DFT results

[HSE06 hybrid DFT] In4BAs3Sb2 [Cm, no. 8]: volume per atom = 27.2 Å3/atom
[BEEF-vdW] CaScPt2 [Amm2, no. 38]: volume per atom = 21.1 Å3/atom
[r2SCAN meta-GGA] BaMgAg2Te2F2 [P4mm]: volume per atom = 22.0 Å3/atom
[HSE06+D3(BJ)] InS3 [P1, no. 1]: volume per atom = 24.0 Å3/atom
[SevenNet-l3i5 (machine-learned potential)] HfZr2PbO8 [I-42m, no. 121], at 7.5 GPa: volume per atom = 11.4 Å3/atom
[r2SCAN-L] NaGeSb [P63mc]: volume per atom = 27.9 Å3/atom
[HISS] NiAs-type niobium monosulfide, +1.5% biaxial strain in the (10-10) plane: volume per atom = 15.4 Å3/atom [measured: unstrained NbS (P63/mmc): volume = 15.42 Å³/atom (diffraction)]
[BLYP+SOC] Mg4AgAl [I422, no. 97]: volume per atom = 21.7 Å3/atom